Computed values

PbMg2SeTe2 (Imm2) by DFT (PBEsol) => ΔHf -0.65 eV atom⁻¹
CoNiSi4 (R-3m), at 2.5 GPa by DFT (PBEsol) => density of states within about 0.2 eV of the Fermi energy 0.175 states/eV per atom
K2NiF4-type Sr2SnO4 (I4/mmm) by HSE06@PBE => theoretical lowest direct band-gap energy E_dir 4.856 eV; vs measured: Sr2SnO4 (Cmce): optical gap 4.6 eV (roughly, at an unstated temperature, by optical absorption)
Pb2ZrSnO6 (Pmm2), on the lattice of Pb2ZrTiO6 by DFT (PBE) => theoretical energy gap 2.13 eV
Li8PbO6 (R-3), -1% biaxial strain in the (11-20) plane by DFT (PBEsol) => conduction-band effective mass 0.68 m₀
MgCdW2O8 (P2) by TPSS => conduction-band effective mass 2.39 m₀
Na5AlSe2S2 (P21) by PET-OMat-S (machine-learned potential) => incompressibility 22 GPa
BiSbSe3, 2D form, -2% uniaxial strain along a shortest lattice vector by DFT-LDA (remark: doubtful) => ionization potential 5.86 eV